Simulation summary

- cubic antiperovskite SnSr3O, uniaxial strain ∥ [110]: -2%: PBE+D3(BJ) mean atomic volume 26.6 A^3/atom
- NbZr2HfO8 [P-4m2]: PET-OMAD-S (machine-learned potential) mean atomic volume 10.8 A^3/atom
- ZnHgSTe [R3m], at 2 GPa: GGA-PBE mean atomic volume 27.0 A^3/atom
- tetragonal gamma-AlLiO2: LDA mean atomic volume 10.1 A^3/atom; vs expt.: volume = 10.43 Å³/atom (345 K, diffraction)
- RuCo [P6_3/mmc]: MACE-MPA-0 (machine-learned potential) mean atomic volume 12.5 A^3/atom
- CsCl-type AlRu, at 5 GPa: PET-MAD-S 1.6 (machine-learned potential) mean atomic volume 12.9 A^3/atom; vs expt.: AlRu (Pm-3m) at ambient pressure: volume = 13.39 Å³/atom (diffraction)
- ZrAs2 [Pnma], (100) plane strained biaxially by +1.5%: PET-OMAD-S (machine-learned potential) mean atomic volume 19.0 A^3/atom; vs expt.: unstrained ZrAs2 (Pnma): volume = 18.87 Å³/atom (diffraction)
- Zr4CN [P2/c]: SevenNet-0 (machine-learned potential) mean atomic volume 17.2 A^3/atom
- InAl3Hg2Se8 [C2]: PET-MAD-S 1.6 (machine-learned potential) mean atomic volume 26.8 A^3/atom
- B2NAs [C2/m], (001) plane strained biaxially by -3%: GFN1-xTB (tight binding) mean atomic volume 9.7 A^3/atom
- HfSiO4 [Cmmm], (001) plane strained biaxially by +2.4%: GGA-PBE mean atomic volume 10.8 A^3/atom; vs expt.: unstrained HfSiO4 (I41/amd): volume = 10.73 Å³/atom (diffraction)
- GaInSb2 [P3m1], (0001) plane strained biaxially by -3%: PW91 mean atomic volume 31.4 A^3/atom
- AlNaSi [P4/nmm]: r²SCAN mean atomic volume 20.7 A^3/atom; vs expt.: volume = 21.03 Å³/atom (diffraction)
- hexagonal La2O3, (0001) plane strained biaxially by -3%: PET-OMat-S+D3(BJ) (machine-learned potential) mean atomic volume 15.9 A^3/atom; vs expt.: unstrained La2O3 (Ia-3): volume = 18.62 Å³/atom (diffraction)
- In3P2As [Cm], Cm order with 39% unlike pairs: GFN1-xTB (tight binding) mean atomic volume 27.1 A^3/atom
- ZnCoO2 [P3m1], 33% unlike-species pairs, P3m1 ordering: MACE-MPA-0 (machine-learned potential) mean atomic volume 12.4 A^3/atom
- Al3AsSb2 [Imm2], (001) plane strained biaxially by +1.6%: LDA mean atomic volume 26.9 A^3/atom
- HfTiB4 [P6/mmm], +3.6% uniaxial strain along [0001]: MACE-MPA-0 (machine-learned potential) mean atomic volume 9.6 A^3/atom
- Ni3AgCu2Ge2 [Pmm2]: GGA-PBE mean atomic volume 13.0 A^3/atom
- B1 CsCl, at 6 GPa: PET-OMAD-S (machine-learned potential) mean atomic volume 32.5 A^3/atom; vs expt.: CsCl (Fm-3m) at ambient pressure: volume = 43.24 Å³/atom (diffraction)
- Pd2CeSi2 [I4/mmm]: PET-OMat-S (machine-learned potential) mean atomic volume 17.7 A^3/atom
- alpha-SnO, initial structure: P4/nmm: rev-vdW-DF2 mean atomic volume 17.9 A^3/atom; vs expt.: volume = 17.46 Å³/atom (diffraction)
- BaTi2Sb2S [P4/mmm], +1.6% uniaxial strain along [001]: GGA-PBEsol mean atomic volume 23.9 A^3/atom
- AgCl [P6_3/mmc]: GGA-PBE mean atomic volume 26.5 A^3/atom; vs expt.: AgCl (Fm-3m): volume = 21.33 Å³/atom (diffraction)